Q: What does DFT-r2SCAN give for RbAgTe (P-6m2)?
A: The cell volume per atom is 35 Å^3/atom.

Q: What does DFT-HSE06 give for TiCu3 (Pm-3m) (remark: doubtful)?
A: The cell volume per atom is 14 Å^3/atom.

Task: estimate the BEEF-vdW result for ZrTiMnPd (P4mm).
Answer: cell volume per atom 16 Å^3/atom

Task: estimate the HSE12s result for WRuAg2 (I-4m2).
Answer: cell volume per atom 15 Å^3/atom

Q: What does GAM give for CsRb2BiF6 (R3)?
A: The cell volume per atom is 25 Å^3/atom.

Task: estimate the DFT-HSE06 result for wurtzite MgTe (P63mc).
Answer: cell volume per atom 34 Å^3/atom
When it is measured, the volume is 32.42 Å³/atom (diffraction).

Task: estimate the DFT-r2SCAN result for Mg2Y3Sc (P4/mmm).
Answer: cell volume per atom 28 Å^3/atom

Q: What does DFT-HSE06 give for La2PdCuGe2 (P-6m2) (+0.8% uniaxial strain along [1-100])?
A: The cell volume per atom is 23 Å^3/atom.